Calculated properties

Task: estimate the LAK result for RbMg4LaAs4 in P2/m (remark: doubtful: it includes the strain energy of another functional's geometry).
Answer: formation energy per atom -0.91 eV/atom

Q: What does DFT-PBE give for CaTiO₃ in R3m, no. 160 (remark: without LO-TO splitting)?
A: The highest phonon wavenumber at q = 0 (without LO–TO splitting) is 614 cm-1.

Task: estimate the PET-OMat-S+D3(BJ) (machine-learned potential) result for AsSb₃Se₃Te₃ in Cm, no. 8 (at p = 6 GPa).
Answer: volume 24.7 Å³/atom

Task: estimate the r2SCANh result for La₂ScGaO₆ in P2₁/c, no. 14.
Answer: theoretical band gap 6.00 eV

Q: What does DFT-PBEsol give for Ga₃Al₄P₂As₅ in Cm, no. 8 (-3% biaxial strain parallel to (010))?
A: The cell length a is 16.77 Å, the unit-cell edge length b is 4.050 Å, the lattice parameter c is 9.423 Å, the mass density is 4.218 g/cm3, the ⟨dNN⟩ is 2.372 Å and the smallest first-neighbour distance of arsenic is 2.400 Å.

Task: estimate the DFT-PBEsol result for cuprite Cu₂O ((110) in-plane biaxial strain of +2.4%, no out-of-plane cell relaxation).
Answer: hole effective mass mh* harmonically averaged over directions 0.412 m_0 and half-trace of the in-plane stress tensor (compression negative) 5.679 GPa
Measurements on unstrained Cu2O (Pn-3m) find a hole mass of 0.7 m_e.

Q: What does PET-OMat-S (machine-learned potential) give for ThRh2Si2 in I4/mmm (+2.4% biaxial strain in the (100) plane)?
A: The E_strain is 14.75 meV per atom and the half-trace of the in-plane stress tensor (compression negative) is 5.565 GPa.

Task: estimate the DFT-PBE result for a 2D sheet of PbO.
Answer: ionization energy 4.52 eV

Task: estimate the DFT-PBE result for LiLaHfZrO₆ in I4̄, no. 82 (remark: doubtful).
Answer: CBM effective mass 1.10 m_0

Task: estimate the DFT (LDA) result for In₂GaAlO₆ in P6̄m2, no. 187 (-1.5% axial strain in the [112̄0] direction).
Answer: E_strain 1.566 meV per atom and uniaxial stress (+ tensile, − compressive) -3.138 GPa

Task: estimate the DFT-PBE result for hexagonal CrSi₂.
Answer: Voigt–Reuss–Hill shear modulus 157.0 GPa, Hill Young's modulus EH 371.8 GPa, elastic tensor component C11 403.3 GPa, elastic tensor component C12 66.02 GPa and elastic tensor component C13 105.1 GPa
As measured, it has a shear modulus of 153.3 GPa (single crystal), a Young's modulus of 347 GPa, a C11 of 372.2 GPa (single crystal), a C12 of 45.3 GPa (single crystal) and a C13 of 82.6 GPa (single crystal).

Q: What does DFT-PBEsol give for B2 AgMg in Pm3̄m, no. 221?
A: The incompressibility is 74 GPa.
Measurements on AgMg (Pm-3m) find a bulk modulus of 65.5 GPa (beta', single crystal, 300 K, from single-crystal elastic constants).

Q: What does DFT-PBE give for Lu₂Co₃Si₅ in Ibam, no. 72?
A: The net magnetic moment μ is 0.03 μB/atom.

Q: What does DFT-r2SCAN give for LiIn in Pm3̄m, no. 221?
A: The volume is 19.1 Å³/atom.
In the lab, LiIn (Fd-3m) shows a volume of 19.53 Å³/atom (diffraction).

Task: estimate the DFT (LDA) result for TlAlF4 in I4/mcm.
Answer: formation energy per atom -3.28 eV/atom

Q: What does PBE+U give for Mg3Cr2O7 in Cmcm?
A: The formation energy per atom is -2.46 eV/atom.

Task: estimate the SevenNet-0 (machine-learned potential) result for MgAlCH in P4/mmm, no. 123 (remark: doubtful: it relaxed to a cell whose proportions differ from the given one's by over 8%).
Answer: min. optical phonon freq. at Γ (imag. as negative) 184.5 cm-1

Q: What does DFT-r2SCAN give for Ga₃P₂Sb in P3m1, no. 156 (-3% biaxial strain parallel to (0001))?
A: The E_strain is 23.41 meV per atom and the half-trace of the in-plane stress tensor (compression negative) is -5.581 GPa.

Task: estimate the DFT-PBEsol result for CoPt₂Ni in Pmmm, no. 47 (-4.5% biaxial strain parallel to (001)).
Answer: volume 12.3 Å³/atom

Task: estimate the DFT-r2SCAN result for D03-ordered Fe₃Al.
Answer: net magnetic moment μ 1.76 μB/atom
Measurements on Fe3Al (Fm-3m) find a saturation moment per atom of 1.3 μB.

Task: estimate the PBE+U result for GdNi₉Sn₂ in P4/mbm, no. 127.
Answer: theoretical E_CBM − E_VBM over the mesh k-points only (may exceed the true Eg, taken as 0 if below 0.1 eV) 0.00 eV

Task: estimate the PBEsol+D3 result for CdHgPCl in Pmm2 (-2.4% biaxial strain in the (010) plane) (remark: doubtful).
Answer: hole effective mass mh* harmonically averaged over directions 0.463 m_0

Q: What does SevenNet-0 (machine-learned potential) give for PrOCl in P4/nmm (+1.5% biaxial strain in the (001) plane)?
A: The volume is 19.6 Å³/atom.
When unstrained PrOCl (P4/nmm) is measured, the volume is 18.63 Å³/atom (diffraction).

Task: estimate the SCAN result for Sc₃Ti₂N₃O₄ in I4̄m2, no. 119.
Answer: theoretical smallest valence-to-conduction band gap at the same k-point 0.838 eV

Q: What does DFT (LDA) give for TaMoCo₆ in P6̄m2, no. 187?
A: The density of electronic states g(E) within roughly 0.2 eV on either side of the Fermi level is 0.988 states/eV per atom.

Task: estimate the DFT-PBE result for Mo₁₁Fe₂Ni₁₃ in R3̄m, no. 166.
Answer: volume 12.8 Å³/atom

Q: What does DFT-r2SCAN give for Ga₆TeS₂Se₃ in P321, no. 150 (-3.6% biaxial strain parallel to (0001))?
A: The theoretical smallest valence-to-conduction band gap at the same k-point is 1.907 eV.

Task: estimate the DFT-PBE result for CSi₇ in Pm, no. 6.
Answer: incompressibility 100 GPa

Task: estimate the PET-OMAD-S (machine-learned potential) result for rutile ZnF2 in P42/mnm.
Answer: volume 11.6 Å³/atom
As measured, ZnF2 (P42/mnm) has a volume of 11.55 Å³/atom (diffraction).

Task: estimate the DFT (LDA) result for ScN in Fm3̄m, no. 225 (-1% axial strain in the [111] direction).
Answer: cell length a 4.419 Å, mass density 4.538 g/cm3, ⟨dNN⟩ 2.210 Å, smallest first-neighbour distance of nitrogen 2.210 Å, d_max from N to its first coordination shell 2.210 Å and ⟨ε⊥⟩ 0.198 %
Experimentally, unstrained ScN (NaCl type, Fm-3m) has a = 4.505 Å. Experimentally, unstrained ScN (cubic, Fm-3m) has a density of 4.21 g/cm³ (theoretical (fully dense) density).

Task: estimate the PET-MAD-S 1.6 (machine-learned potential) result for Ti₂WMoSi₄ in Pm, no. 6 (+3% biaxial strain parallel to (001)) (remark: doubtful: it relaxed to a cell whose proportions differ from the given one's by over 8%).
Answer: E_strain 23.87 meV per atom and half-trace of the in-plane stress tensor (compression negative) 8.142 GPa

Task: estimate the HSE06@PBE result for Sr2ZrHfO6 in Amm2 (started as Amm2).
Answer: theoretical band gap 5.49 eV